Task: estimate the r2SCAN result for hexagonal LiInN (P6_3/mmc).
Answer: B0 94 GPa

Task: estimate the r2SCAN result for orthorhombic BaPtSn2 (Cmcm).
Answer: magnetic moment per atom 0.00 Bohr magnetons per atom

Task: estimate the r2SCAN result for MgAlO(BO3) (Pnma).
Answer: volume 8.9 Å³/atom
Measurements on it find a volume of 8.66 Å³/atom (diffraction).

Task: estimate the r2SCANh result for triclinic Ti4Sn15IrO39F (P1).
Answer: magnetic moment per atom 0.00 Bohr magnetons per atom

Q: What does HSE06+D3 give for rhombohedral germanium selenide (R3m)?
A: The volume is 23.9 Å³/atom.
In experiments on GeSe (Pnma), the volume is 22.91 Å³/atom (diffraction).

Task: estimate the r2SCAN result for orthorhombic Pt2GaSb (Pmmn).
Answer: volume 18.8 Å³/atom

Task: estimate the r2SCAN result for Ba3Sc2N4 (C2/c).
Answer: magnetic moment per atom 0.00 Bohr magnetons per atom

Task: estimate the r2SCAN result for hexagonal PbBe3O4 (P-62c).
Answer: magnetic moment per atom 0.00 Bohr magnetons per atom

Task: estimate the r2SCAN+rVV10 result for monoclinic BaCa7N4 (P2_1/m).
Answer: modulus of rigidity (G) 23 GPa and Young's modulus of elasticity 58 GPa

Q: What does r2SCAN+rVV10 give for tetragonal GaGe2As (I-42d)?
A: The B0 is 68 GPa.

Task: estimate the r2SCAN+rVV10 result for CuAu-ordered InGaSb2 (P-4m2).
Answer: modulus of rigidity (G) 27 GPa and Young's modulus of elasticity 69 GPa

Q: What does r2SCAN give for triclinic SrHf15O31 (P1)?
A: The B0 is 199 GPa.

Q: What does r2SCAN+rVV10 give for Au (P4132)?
A: The D_calc is 18.42 g/cc, the formation energy with respect to competing phases is 76 meV/atom, the atomization energy per atom is 3.74 eV/atom and the density of states at the Fermi level is 0.33 per eV per atom.
As measured, Au (Fm-3m) has a cohesive energy of 3.78 eV per atom (at 0 K). As measured, Au (fc cubic, Fm-3m) has a density of 19.3 g/cm³ (293 K).

Q: What does r2SCAN give for tetragonal RbTa22Nb4S4 (P4/mmm)?
A: The average surface energy of the equilibrium crystal shape is 0.69 J m-2, the percentage area of the main crystallographic form in the equilibrium habit is 77 %, the flatness of the Wulff construction is 6.31, the particle elongation (Gibbs–Wulff construction) is 1, the sphericity of the Wulff shape is 0.55 and the formation energy of a 5 nm nanoparticle is -0.157 eV/atom.

Task: estimate the r2SCAN result for orthorhombic LaEuN3 (Cmcm).
Answer: enthalpy of formation -1.08 eV/atom

Task: estimate the r2SCAN result for a (100)-oriented tetragonal MoZn4In8Sn3P16 surface (P-4m2) (remark: may be polar).
Answer: surface energy per unit area 0.80 J m-2